Compound	Space group	Method	Volume per atom [Å³ per atom]	measured
Hf2ZrN	C2221	r²SCAN	17.7	-
CaLaMgTaO6	No. 4	r²SCANh	12.3	-
Cd4Te3Se	P-43m	r²SCAN+rVV10	33.0	-
hexagonal delafossite CuScO2	-	r²SCANh	12.7	volume = 12.74 Å³/atom (290 K, diffraction)